CdSc2SnO6 in P-6m2 was studied in DFT-r2SCAN, where its formation energy per atom equals -2.46 eV per atom.

Within DFT-PBE, TiPBr in P3m1 (remark: doubtful: it includes the strain energy of another functional's geometry) is found to have a formation energy per atom of -0.84 eV per atom.

Within DFT (LDA), perovskite CdTiO3 in Pnma (remark: doubtful: it includes the strain energy of another functional's geometry) is found to have a formation energy per atom of -2.55 eV per atom. In the lab, CdTiO3 (phase not stated) shows a formation enthalpy of -1231 kJ/mol (298 K).

Within MACE-MPA-0+D3(BJ) (machine-learned potential), MgCd2ZnTe4 in Cm is found to have a formation energy per atom of -0.46 eV per atom.

Within DFT-PBEsol, PbSi2C3 in P3m1 (remark: doubtful: it includes the strain energy of another functional's geometry) is found to have a formation energy per atom of 0.53 eV per atom.

Within DFT (LDA), Pb3Si2C in I-4m2 is found to have a formation energy per atom of 0.91 eV per atom.

Within MACE-MPA-0 (machine-learned potential), MnCd2S3 in I-4m2 is found to have a formation energy per atom of -0.63 eV per atom.

ScGa2AlN4 in P-42m was studied in DFT-PBEsol, where its formation energy per atom equals -1.05 eV per atom.

SrAg4AsBi in R3m was studied in SCAN (remark: doubtful: it includes the strain energy of another functional's geometry), where its formation energy per atom equals -0.29 eV per atom.

WZrSSe3 in P3m1 was studied in DFT-PBE (remark: doubtful: it includes the strain energy of another functional's geometry), where its formation energy per atom equals -0.81 eV per atom.

GaSb in R-3m was studied in DFT-PBE (remark: doubtful: it includes the strain energy of another functional's geometry), where its formation energy per atom equals 0.17 eV per atom. In the lab, GaSb (F-43m) shows a formation enthalpy of -41.9 kJ/mol.

Sn2Ge5C in P3m1 was studied in MS2, where its formation energy per atom equals 0.33 eV per atom.

A sheet of Sb2Br2ClI3 was studied in PBEsol+D3, where its formation energy per atom equals -0.80 eV per atom.

Within DFT-PBE, In2Ga2PAs3 in R3m is found to have a formation energy per atom of -0.27 eV per atom.

Within DFT-r2SCAN, InGaAlAs3 in P3m1 is found to have a formation energy per atom of -0.47 eV per atom.

Within DFT-PBE, V10BC9 in P3m1 is found to have a formation energy per atom of 0.05 eV per atom.